DFT results

With HSE06@PBE, we obtain for CdPbS2 [No. 160] a theoretical smallest direct gap of 2.520 eV.
Calculations on AlScO3 [No. 167] with r2SCAN yield a theoretical smallest direct gap of 4.510 eV.
Calculations on BiCd2Ba2AsF2 [No. 99] (+1% (001) biaxial strain) with HSE06@PBE yield a theoretical smallest direct gap of 0.966 eV.
With PBE0, we obtain for NbVLi2O6 [No. 148] (keeping the Li2TaNbO6 lattice) (remark: doubtful: a control may not isolate what it is meant to, or may not be quite as described) a theoretical smallest direct gap of 3.227 eV.
In experiments on unstrained BaTiO3 (Pm-3m), the band gap is 3.41 eV (thermal gap from high-temperature equilibrium conductivity (above 600 C), conductivity minimum vs PO2). Calculations on cubic BaTiO3 [Pm-3m] (+2% uniaxial strain along [111], other dimensions held) with r2SCANh yield a theoretical smallest direct gap of 2.863 eV.
When unstrained PbS (rocksalt, Fm-3m) is measured, the smallest direct gap is 0.41 eV (300 K, direct). With GW (G₀W₀@PBE), we obtain for galena (PbS) [Fm-3m] (+0.5% biaxial strain in the (001) plane) a theoretical smallest direct gap of 0.850 eV.
In experiments on unstrained Cu3AsS4 (Pmn21), the smallest direct gap is 1.44 eV (optical and photocurrent spectra). Calculations on enargite Cu3AsS4 (+0.8% (001) biaxial strain) with PBEsol0 yield a theoretical smallest direct gap of 1.656 eV.
With HSE06, we obtain for SnWO5 [I4mm] (at 20 GPa) a theoretical smallest direct gap of 1.573 eV.